Crystal; Symmetry; experiment; Theory; Remark; Total magnetic moment per atom [Bohr magnetons per atom]
ScNbSb; #139; -; DFT-r2SCAN; -; 0.00
Sc5SiTe5; #12; -; DFT-PBEsol; -; 0.00
HfAgGa2; #123; -; DFT-r2SCAN; -; 0.00
ordered Zr0.125Ti0.875N; #225; -; DFT-PBEsol; -; 0.00
Ni2CuSn; #225; -; DFT-r2SCAN; -; 0.00
Ca12Bi7ScGe12O48; #148; -; r2SCANh; -; 0.00
ScRhGe; #62; -; r2SCAN+rVV10; -; 0.00
La2Ti3O9; #12; -; DFT-r2SCAN; -; 0.00
DyRh2Ge2; #139; saturation moment per atom 1.594 μB (in a saturating field, 1.4 K, extraction magnetometry); DFT-r2SCAN; 4f moments left out; 0.00
Sr5Si2P; #140; -; r2SCAN+rVV10; the magnetic order is undecided; 0.12
Th2Zn2In; #65; -; DFT-r2SCAN; -; 0.00
Ti2Ni3Cu3; #25; -; revTPSS; -; 0.00